First-principles data

Formula  Symmetry  System  Theory  Remark  Result  observed
trigonal HfWTiN$_3$  No. 164  -  DFT (LDA)  doubtful: it includes the strain energy of another functional's geometry  formation energy -1.52 eV/atom  -
orthorhombic Au$_2$Cu$_3$AgIn$_2$  No. 21  -  DFT (r2SCAN)  -  volume 16.2 Å³/atom  -
monoclinic PbSiO$_4$  No. 13  -  DFT (r2SCAN)  -  density 7.915 g/cm³; mean distance to the nearest neighbour 1.826 Å; lattice constant a 4.653 Å; lattice constant b 5.562 Å; lattice constant c 4.876 Å; β of the conventional cell 95.63 °  -
orthorhombic Li$_3$Lu$_2$ScPt$_3$Sn$_3$  No. 44  -  PBE0-1/3+SOC  -  volume 17.5 Å³/atom  -
Ba2SrCdS4  P2/m  -  r2SCAN+SOC  -  hole mass (harmonic mean over directions) 0.633 m_e  -
tetragonal GaAl$_2$BN$_4$  No. 121  under biaxial strain of -2% in the (001) plane  r2SCANh  -  theoretical band gap 4.50 eV  -
tetradymite (Bi$_2$Te$_2$S)  -  sheared by +2.25% between the [1$\bar{1}$00] and [0001] axes  rVV10  -  energy relative to the unstrained cell 0.962 meV/atom; shear stress 0.397 GPa  -
cuprite cuprous oxide  -  under biaxial strain of +1.5% in the (111) plane  DFT-PBEsol  without LO-TO splitting  highest zone-center phonon frequency 653 cm-1  unstrained Cu2O (cuprite, Pn-3m): highest zone-centre phonon 605 cm⁻¹ (single crystal, infrared reflectance with Kramers-Kronig transformation)
trigonal Sc$_6$O  No. 162  -3% [0001] uniaxial strain  r2SCAN+D3(BJ)-ATM  -  volume 20.3 Å³/atom  -
KNaNb2O6  R3m  -  DFT (r2SCAN)  -  volume 12.7 Å³/atom  -
palmierite-type strontium orthovanadate  -  under biaxial strain of -3% in the (10$\bar{1}$0) plane  DFT-PBEsol  -  volume 13.4 Å³/atom  unstrained Sr3V2O8 (R-3m): volume 14.10 Å³/atom (diffraction)
NaLiSrSiO4  I-4  -3% biaxial strain in the (001) plane  DFT (r2SCAN)  -  lattice constant a 5.187 Å; lattice constant c 6.981 Å; density 3.706 g/cm³; mean distance to the nearest neighbour 1.855 Å; shortest distance from Si to its first shell of neighbours 1.638 Å; longest distance from Si to its first shell of neighbours 1.638 Å  -
BaTl2Se4  Cccm  -  DFT (r2SCAN)  without LO-TO splitting  highest zone-center phonon frequency 206 cm-1  -
CsK2ScP2O8  P-3m1  -2.4% uniaxial strain along [11-20]  DFT-PBEsol  -  energy relative to the unstrained cell 3.432 meV/atom; uniaxial stress, positive in tension -3.090 GPa  -
cubic FeGaGe  No. 216  -  HISS  -  density of states within about 0.2 eV of the Fermi level 0.639 states/eV per atom; mean Fermi velocity 6.108 10⁵ m/s  -
tetragonal HfPt$_2$In  No. 123  -  SOGGA  -  density of states within about 0.2 eV of the Fermi level 0.470 states/eV per atom; mean Fermi velocity 4.944 10⁵ m/s  -
tetragonal Y$_2$CdCu  No. 123  -  PET-MAD-S 1.6 (machine-learned potential)  -  lowest optical phonon at the zone centre (negative if imaginary) 47.22 cm⁻¹  -
monoclinic CrGaV$_2$O$_8$  No. 12  -  DFT (r2SCAN)  -  volume 11.5 Å³/atom  -
NbTiAl  Imma  -  DFT-PBEsol  -  volume 16.5 Å³/atom  -
barium nickelate  No. 186  +1.6% uniaxial strain along [1-100]  hybrid DFT (HSE06)  -  theoretical smallest direct gap 3.193 eV  -
hexagonal TaC$_2$  No. 191  in the TaB$_2$ lattice  MS1  -  density of states within about 0.2 eV of the Fermi level 0.450 states/eV per atom; mean Fermi velocity 8.323 10⁵ m/s  -
monoclinic Ti$_3$S$_2$O$_4$  No. 12  -  rVV10  -  formation energy -2.51 eV/atom  -
IrCuPt4  I422  on the lattice of IrCuAl4  DFT (LDA)  -  density of states within about 0.2 eV of the Fermi level 1.175 states/eV per atom  -
monoclinic AuNO$_2$F$_6$  No. 10  -  rVV10  -  theoretical smallest direct gap 1.804 eV  -
tetragonal MgMnNi2C  P4/mmm, no. 123  -  PBEsol+SOC  not the ground state  net magnetic moment 0.27 μB/atom  -
orthorhombic CaPbTi$_2$O$_6$  No. 25  -  DD-RSH-CAM  -  theoretical band gap 5.03 eV  -
LuAlBr5Cl  P1  -  HSE06+D3  -  highest zone-centre vibration of the computed cell 329.3 cm⁻¹; energy of mixing from LuAlCl6 and LuAlBr6 in the C2 structure 1.030 meV/atom  -
monoclinic NiPdAg$_2$O$_4$  No. 10  under biaxial strain of +2% in the (001) plane  hybrid DFT (HSE06)  -  theoretical smallest direct gap 1.615 eV  -
Fr2LaInI6  Fm-3m  -  DD-RSH-CAM  -  theoretical smallest direct gap 3.826 eV  -
monoclinic GaAlS$_2$Se  No. 8  under biaxial strain of +1% in the (100) plane  HSE12  -  theoretical band gap 3.28 eV  -
trigonal Li$_3$LaAs$_2$  No. 164  -  DFT (r2SCAN)  without LO-TO splitting  highest zone-center phonon frequency 410 cm-1  -
tetragonal ordered MgSe$_{0.5}$Te$_{0.5}$  No. 122  -  DFT (r2SCAN)  -  mean electronic relative permittivity 4.666; long-wavelength refractive index (mean over directions) 2.160; birefringence (extraordinary less ordinary index) 0.003  -